Calculated properties

At the DFT (r2SCAN) level, double perovskite Ca<sub>2</sub>ScTaO<sub>6</sub> shows an E<sub>f</sub> of -3.51 eV per atom.

At the DFT (r2SCAN) level, HfAsS in Immm shows an E<sub>f</sub> of -1.35 eV per atom.

According to r2SCAN+rVV10, SrAgSF in P4/nmm has an E<sub>f</sub> of -2.30 eV per atom.

At the r2SCANh level, TlY<sub>7</sub>Ta<sub>24</sub>N<sub>48</sub> in Cm shows an E<sub>f</sub> of -1.30 eV per atom.

At the r2SCAN+U level, Cu<sub>23</sub>SnO<sub>24</sub> in P-1 shows an E<sub>f</sub> of -0.82 eV per atom.

At the DFT (r2SCAN) level, Ag2CuAsO4 in P1 shows an E<sub>f</sub> of -0.76 eV per atom.

At the hybrid DFT (HSE06) level, cobalt dititanate (CoTi<sub>2</sub>O<sub>5</sub>) in Cmcm shows an E<sub>f</sub> of -2.81 eV per atom.

At the r2SCANh level, Ca8In15SbO32 in R-3m shows an E<sub>f</sub> of -2.20 eV per atom.

At the DFT (r2SCAN) level, La<sub>2</sub>O in P-3m1 shows an E<sub>f</sub> of -1.93 eV per atom.

At the r2SCAN+rVV10 level, Fe(CH<sub>6</sub>N<sub>4</sub>S)<sub>2</sub>(SCN)<sub>2</sub> in P-1 shows an E<sub>f</sub> of -0.06 eV per atom.

According to r2SCAN+rVV10, ilmenite-type magnesium titanate (treated as non-magnetic) has an E<sub>f</sub> of -3.29 eV per atom. Measurements on MgTiO3 (R-3) find a formation enthalpy of -1572 kJ/mol (powder, 298 K, quoted from thermochemical tables).

According to DFT-PBEsol, LaNiO<sub>3</sub> in R-3c has an E<sub>f</sub> of -2.25 eV per atom.